Computed values

Sr2In4O7N (P1, #1), close pair by HSE06 (remark: doubtful) -> calculated widest band gap in the vicinity of the Fermi level 1.611 eV
TaMoC2 (P-3m1, #164) by PBEsol -> density of states N(E) averaged over approximately EF ± 0.4 eV 0.564 states/eV per atom
Ti2WAgAl8 (P4mm, #99), Ge substituting for Al (GeAl) (next to 8 Al and 4 W), 1 in 16 by PET-OMat-S (machine-learned potential) -> energy of substitution 0.81 eV
Pd8AuSn2 (Immm, #71), (001) facet, 12.0 Å film by SG4 (remark: doubtful: it includes the strain energy of another functional's geometry) -> γ_surf 1.69 J m⁻²
MgMoF6 (R-3) by rev-vdW-DF2 (remark: doubtful: the average over energy may be far from the value at the Fermi level itself, and can even change the other way) -> density of states N(E) averaged over approximately EF ± 0.4 eV 0.504 states/eV per atom
Ca2Cu3AlGe4 (P-4m2, #115) by r²SCAN -> lattice constant a 4.051 Å, lattice parameter c 10.77 Å
AgNCO (R-3, #148) by mTASK -> calculated widest band gap in the vicinity of the Fermi level 4.025 eV, calculated HOMO-LUMO energy gap ΔEHL 4.025 eV
La3Zn2 (I4/mmm, #139), (101) facet, 11.0 Å film by LDA -> density of states N(E) averaged over approximately EF ± 0.2 eV 1.177 states/eV per atom
Na5H4F (C2/m), (110) surface, 9.5 Å film by optB88-vdW -> electron affinity (EA) 1.12 eV
pyrochlore Y2V2O7, In substituting for vanadium (In_V), 1 in 8 by r²SCAN -> lattice constant a 10.05 Å, ⟨d⟩ from the doped site to its 6 NNs 2.116 Å, relative change in volume per atom 1.720 %
Mg2CdO3 (Cc, #9) by HSE06 -> calculated Eg (direct) 3.247 eV
Hf2NbSnS8 (P2/m) by r²SCAN+D3(BJ) -> volume per atom 21.8 Å3/atom
RuCu3Al6 (P3m1), neutral Cu interstitial, 40-atom cell, from the pure elements by OFR2 (remark: doubtful: it includes the strain energy of another functional's geometry) -> E_form -0.33 eV
InSeS (P21/c) by PBEsol -> calculated widest band gap in the vicinity of the Fermi level 1.163 eV, calculated HOMO-LUMO energy gap ΔEHL 1.163 eV
2H-cadmium(II) iodide, ultrathin sheet, 1 layer by PBE0@PBE -> calculated E_gap 4.10 eV [experimental value: CdI2 (P-3m1): band gap 3.48 eV (an indirect gap, at 77 K, by optical absorption, on a single crystal)]
BaPd2Bi3 (R-3m, #166), neutral H interstitial defect (H_i), 24-atom cell, from the pure elements by PBEsol -> E_form 1.16 eV
Ti2WRu (P4/mmm, #123), (110) facet, 8.7 Å film by HSE06 (remark: doubtful: it includes the strain energy of another functional's geometry) -> γ_surf 2.95 J m⁻²
celestine (strontium sulfate), Se substituting for S (SeS), 25% Se by HSE06 -> lattice constant a 8.415 Å, lattice parameter b 5.484 Å, lattice parameter c 6.976 Å, ⟨d⟩ from the doped site to its 4 NNs 1.632 Å, relative change in volume per atom 2.817 %
Na2CdSiSe4 (I-4, #82), (100) facet, 16.7 Å film by HSE06 -> calculated E_gap 2.89 eV
BeGeN2 (I-42d, #122), (110) facet, 5.9 Å film by HSE06 -> mean nearest-neighbour distance 1.696 Å, slab thickness between the outermost nuclei 4.447 Å, minimum interatomic distance 1.612 Å
Ta16AgAu (C2/m, #12) by PBEsol -> B0 207 GPa
HfZrO (P3m1) by PBEsol (remark: without LO-TO splitting) -> maximum zone-center phonon frequency (no LO-TO splitting) 416 1/cm
Ca2ZnO3 (Cmc21, #36) by r²SCAN (remark: doubtful) -> hole conductivity effective mass (directional harmonic mean) 2.136 m₀
Nb4Mo5 (P-3m1), W substituting for Nb (next to 8 Mo and 6 Nb), 1 in 16 by PBEsol -> energy of substitution 0.14 eV
Fe2Pd4Se3S (Cm, #8) by PET-OMat-S (machine-learned potential) -> B0 114 GPa
Ta6Mo (R-3m), Nb substituting for Ta (next to 3 Mo and 11 Ta), 1 in 24 by PBEsol -> density of states N(E) averaged over approximately EF ± 0.4 eV 1.169 states/eV per atom
Ga8RhSe7 (C2/m, #12), close pair by r²SCAN (remark: doubtful) -> total magnetic moment per cell 0.444 μ_B, largest single-site spin moment (m_max) 0.158 μ_B
SrAgBi (F-43m, #216) by r²SCAN -> volume per atom 30.6 Å3/atom [experimental value: SrAgBi (P63/mmc): volume 29.10 Å³/atom (diffraction)]
delafossite ScCuO2 (R-3m, #166), (11-20) facet, 4.8 Å film by r²SCAN -> electron affinity (EA) 1.76 eV
Na2Li2PbSb2 (R-3m, #166), (10-11) facet, 8.4 Å film by PBEsol -> γ_surf 0.54 J m⁻²
Cu2ZnSiSe2Te2 (C2, #5), As substituting for Te (AsTe), 1 in 12 by r²SCAN -> calculated widest band gap in the vicinity of the Fermi level 0.725 eV, calculated HOMO-LUMO energy gap ΔEHL 0.000 eV
CdZn2SeTe2 (I-4m2), (100) surface, 6.4 Å film by HSEsol -> calculated Eg (direct) 2.043 eV